Q: What does HSE06 give for InGaTeO6 in P312?
A: The computed band gap is 3.4 eV.

Task: estimate the HSE06+D3 result for Ba2(NO2)(OH)3 in Amm2.
Answer: computed least direct gap 4.49 eV, density 4.08 g/cm³ and energy above competing phases 34 meV/atom

Task: estimate the HSE06 result for CsSbO2 in C2/c.
Answer: static permittivity 10

Q: What does r2SCAN give for CeReN3 in Pm-3m?
A: The energy of formation is -0.9 eV per atom.

Q: What does r2SCAN give for W2CrB4 in Immm?
A: The net moment is 0.0 μB per atom.

Q: What does r²SCAN+rVV10 give for Zr2Si2AsTe in P4/nmm?
A: The volume is 20 Å³ per atom.

Q: What does HSE06 give for cubic Sr2Si in Fm-3m?
A: The computed least direct gap is 0.77 eV, the density is 3.04 g/cm³ and the energy above competing phases is 7 meV/atom.

Q: What does HSE06 give for Cu4TiSe4 in P-43m?
A: The computed band gap is 2.1 eV.
Experiment gives it a smallest direct gap of 1.35 eV (cubic, Cu-disordered, powder, UV-Vis spectrophotometry).